First-principles data

Compound; Space group; Case; Theory; V/N [Å^3/atom]; experiment
O4SiZr; R-3m; -; optB86b-vdW; 9.5; O4SiZr (I41/amd): volume 10.94 Å³/atom (diffraction)
Ag2MnI6; Fm-3m; -; r2SCAN; 35.3; -
Al7CoCu4; Cmm2; at 8 GPa; LDA; 12.7; -
C12H4N2O2; P-1; -; r2SCAN+D3(BJ); 10.8; -
Au2Cu; Cmcm; ε_biax = +2% in the (001) plane; PET-MAD-S 1.6 (machine-learned potential); 16.0; -
AlAsHRb; P63mc; -; MACE-MPA-0+D3(BJ) (machine-learned potential); 22.6; -
WAs; P63/mmc; -; r2SCAN; 15.8; -
SeTi3; Cmcm; -; HSE06; 16.0; -